Simulation summary

## Na2HfTe3 (No. 12)
HSE06 hybrid DFT results
computed energy gap: 1.6 eV

## K2MnHf2Te6 (C2/m)
HSE06 hybrid DFT results
computed energy gap: 1.1 eV

## MgIrSn (No. 129)
r2SCAN meta-GGA results
computed energy gap: 0.0 eV

## Rb2PbI2Br2 (No. 139)
HSE06 hybrid DFT results
computed energy gap: 2.6 eV

## Ag3RuI2Cl6 (No. 12)
HSE06 hybrid DFT results
computed energy gap: 0.0 eV

## Rb3NaIr2O8 (No. 12)
HSE06 hybrid DFT results
computed energy gap: 1.9 eV

## C14H26Mo2N3NaO17 (No. 1)
HSE06 hybrid DFT results
computed energy gap: 3.7 eV

## CdInO(AsO4) (No. 15)
HSE06 hybrid DFT results
computed energy gap: 3.2 eV

## C11H11ClN2O3 (P-1)
r2SCAN+rVV10 results
computed energy gap: 3.0 eV

## Nb2Se3S (No. 164)
HSE06 hybrid DFT results
computed energy gap: 0.0 eV

## CuMnGeS4 (No. 74)
HSE06 hybrid DFT results
computed energy gap: 0.0 eV

## Sr7Mn7O20 (No. 10)
r2SCAN+U results
computed energy gap: 0.9 eV

## CaPdGaGe2 (I4mm)
r2SCAN meta-GGA results
computed energy gap: 0.0 eV

## Ba2CaIn2As4 (No. 12)
HSE06 hybrid DFT results
computed energy gap: 0.8 eV

## K2MgNp2Se6 (No. 12)
r2SCAN+rVV10 results
computed energy gap: 1.4 eV

## ThPu2Se3 (C2/m)
HSE06 hybrid DFT results
computed energy gap: 0.0 eV

## Sr2CaTeO6 (No. 148)
HSE06 hybrid DFT results
computed energy gap: 5.4 eV
lab value: Sr2CaTeO6 (monoclinic double perovskite, P21/c): band gap = 3.75 eV (ceramic, UV-vis diffuse reflectance)

## NaSH (No. 11)
HSE06 hybrid DFT results
computed energy gap: 4.4 eV

## C3H7CdNO6 (Pna21)
HSE06 hybrid DFT results
computed energy gap: 6.6 eV

## Be2PtBr8 (No. 12)
HSE06 hybrid DFT results
computed energy gap: 2.3 eV

## Y4InCBi (Cmcm)
r2SCAN meta-GGA results
computed energy gap: 0.0 eV

## Sr4NF5 (No. 71)
HSE06 hybrid DFT results
computed energy gap: 2.7 eV

## Sc3Cu3Bi4 (No. 220)
HSE06 hybrid DFT results
computed energy gap: 0.6 eV

## Ni3Pt7 (No. 2)
HSE06 hybrid DFT results
computed energy gap: 0.0 eV